Q: What does r²SCAN give for Ta4SiH5 (No. 129)?
A: The volume is 9.8 Å³/atom.

Q: What does r²SCAN give for chalcopyrite copper gallium sulfide (No. 122)?
A: The volume is 18.6 Å³/atom.
Experiment gives it a volume of 18.75 Å³/atom (diffraction).

Task: estimate the r²SCAN+U result for Mn2CeO6 (No. 162).
Answer: volume 11.4 Å³/atom

Q: What does r²SCAN give for Mn2Gd2C3 (No. 12)?
A: The volume is 13.6 Å³/atom.

Task: estimate the HSE06 result for LuSiNS2 (No. 4).
Answer: volume 17.6 Å³/atom

Task: estimate the r²SCAN result for K3Nb5O10 (C2).
Answer: volume 14.1 Å³/atom

Task: estimate the r²SCAN+rVV10 result for AlPdKCl6 (No. 2).
Answer: volume 28.1 Å³/atom

Q: What does r²SCAN give for GaHg2TlSe4 (No. 114)?
A: The volume is 28.6 Å³/atom.

Task: estimate the r²SCAN+rVV10 result for TiTl2Br6 (No. 14).
Answer: volume 29.9 Å³/atom

Q: What does r²SCAN give for BaPt4Au (P-6m2)?
A: The volume is 19.8 Å³/atom.

Q: What does PBE give for Al2PdEr (No. 63)?
A: The volume is 18.8 Å³/atom.

Q: What does r²SCAN+rVV10 give for Au3BiI6 (No. 146)?
A: The volume is 36.9 Å³/atom.

Task: estimate the r²SCAN+U+rVV10 result for TiFe2Cl6 (No. 12).
Answer: volume 22.0 Å³/atom

Q: What does r²SCAN+rVV10 give for BaTaO5H3 (No. 1)?
A: The volume is 10.8 Å³/atom.

Task: estimate the r²SCAN result for sodium nitrite (No. 44).
Answer: volume 13.0 Å³/atom
When it is measured, the volume is 13.83 Å³/atom (diffraction).

Task: estimate the r²SCAN+rVV10 result for Ta9C8S2 (R-3m).
Answer: volume 12.3 Å³/atom

Task: estimate the PBE result for ZrI2Cl2 (No. 65).
Answer: volume 42.3 Å³/atom

Q: What does r²SCAN give for NiLaGeN (No. 129)?
A: The volume is 16.0 Å³/atom.

Task: estimate the r²SCAN result for Be11Li2H24 (No. 9).
Answer: volume 8.2 Å³/atom

Task: estimate the rev-vdW-DF2 result for gallium oxychloride (No. 58).
Answer: volume 18.8 Å³/atom

Task: estimate the r²SCAN+rVV10 result for CrK4Se2Cl3 (No. 194).
Answer: volume 26.5 Å³/atom

Q: What does r²SCAN give for BaPtC4N4 (No. 123)?
A: The volume is 21.4 Å³/atom.

Q: What does PBE give for Ir3Rh2Si3 (No. 55)?
A: The volume is 13.7 Å³/atom.

Task: estimate the r²SCAN result for FeThLa2Sb6 (No. 5).
Answer: volume 29.0 Å³/atom